First-principles data

Crystal  Symmetry  System  Method  Remark  Result  observed
monoclinic Mo3S4Se2  Cm  freestanding sheet, layer count 1  PBE+D3(BJ)  -  cleavage energy 0.55 J m-2  -
tetragonal lithium manganese phosphate  I-4  Cu_Mn, 1 out of 5  vdW-DF-cx  doubtful: the moment doesn't fit the electron count, so bands are partly filled on this k-mesh  total spin magnetic moment of the cell 19.89 μB; maximum local spin moment 4.433 μB  -
rhombohedral B2NP(11-20)  R3m  5.8 Å thin film  GGA-PBEsol  -  CBM depth below vacuum 4.25 eV  -
alpha-titanium monoxide(100)  -  12.3 Å thin film  GGA-PBEsol  -  mean nearest-neighbour (NN) spacing 2.021 Å; separation of the film's two opposite outermost atomic planes 10.43 Å; smallest interatomic separation 1.952 Å  -
NbSbF  R3m  -  PET-MAD-S 1.6 (machine-learned potential)  -  heat of formation -1.18 eV atom⁻¹  -
3R-NbS2  R3m  sheet, 3 layers  rev-vdW-DF2  -  WF 6.34 eV  -
tetragonal Ba3Sr3Pb2O2  P-4m2  -  SevenNet-l3i5 (machine-learned potential)  -  arithmetic mean of the Voigt and Reuss shear moduli 15.80 GPa; E_VRH 41.15 GPa; C11 53.99 GPa; C12 24.93 GPa; C13 25.22 GPa; C33 52.90 GPa  -
monoclinic HfTi2VO8  P2  -  GGA-PBEsol  -  maximum local spin moment 0.884 μB; formation energy referenced to the C222 phases of Ti3VO8 and Hf3VO8 6.740 meV atom⁻¹  -
Mg3La3TlGa2  P3  neutral Ga vacancy (next to 3 La and 6 Mg), 27-atom cell  GGA-PBE  doubtful  total spin magnetic moment of the cell 0.499 μB; maximum local spin moment 0.019 μB  -
chalcopyrite zinc silicon phosphide  I-42d  -  HSE06@PBE  -  calculated smallest valence-to-conduction band gap at the same k-point 2.052 eV  smallest direct gap = 2.96 eV (298 K)
hexagonal TaMo3S8  P-6m2  P_S (site 1 of 4), 1 out of 24  rev-vdW-DF2  -  density of states within about 0.4 eV of the Fermi energy 0.192 states/eV per atom  -
rhombohedral PbBi2SnO6  R3  La_Bi (site 2 of 2), 1 out of 8  DFT-LDA  doubtful  c 14.40 Å; average distance from the dopant site to its 6 nearest neighbors 2.502 Å; change in average atomic volume -1.059 %  -
AlBN2  P3m1  (11-20) surface, 7.1 Å film  PBEsol+D3(BJ)  doubtful: it includes the strain energy of another functional's geometry  surface energy σ 1.61 J m-2  -
palladium(111)  -  15.9 Å thin film  r²SCAN  -  WF 5.22 eV  work function = 5.55 eV ((111) face)
In3AlGa2Se3Te3  -  sheet  GGA-PBEsol  -  mean nearest-neighbour (NN) spacing 2.607 Å; vertical distance between the top and bottom atoms 5.210 Å; a-axis length 6.931 Å; average distance from Ga to its 4 nearest neighbors 2.573 Å; average distance from Al to its 4 nearest neighbors 2.538 Å  -
FeMoSi2  P21  (001) surface, 9.4 Å film  r²SCAN  -  net magnetic moment μ 0.62 μB per atom  -
α-quartz silica(0001)  -  7.3 Å thin film  r²SCAN  -  VBM depth below vacuum 8.77 eV  SiO2 (amorphous): ionisation energy = 9.4 eV
hexagonal magnesium sulfide  P63mc  Ag_Mg (site 2 of 2), 1 out of 16  DFT-LDA  doubtful: the moment doesn't fit the electron count, so bands are partly filled on this k-mesh  total spin magnetic moment of the cell 0.776 μB; maximum local spin moment 0.171 μB  -
In4AlGaP4As2  C222  -  DFT-LDA  -  volume 23.9 Å³/atom  -
monoclinic ZrPt3Si4  Pm  -  GGA-PBEsol  -  density of states within about 0.4 eV of the Fermi energy 0.462 states/eV per atom  -
MgZnSnO4  Pmc21  -  HSEsol  -  calculated band gap E_g 3.28 eV  -
monoclinic aluminum tantalate(100)  C2/m  11.6 Å thin film  HSE06@PBE  -  calculated band gap E_g 5.90 eV  -
cubic AuAgZn2(110)  Fm-3m  4.4 Å thin film  WC  doubtful: it includes the strain energy of another functional's geometry  surface energy σ 0.94 J m-2  -
WMoSe3Te  P3m1  -  HSE06@PBE  -  calculated largest energy gap near the Fermi level 1.113 eV; calculated E_gap (HOMO-LUMO) 1.113 eV  -